| Crystal | Symmetry | Case | Functional | Volume per atom [A^3/atom] | observed |
|---|---|---|---|---|---|
| orthorhombic selenium | Cmme, orthorhombic | at a pressure of 6 GPa | DFT-LDA | 19.6 | Se (P21/c) at ambient pressure: volume 28.47 Å³/atom (173 K, diffraction) |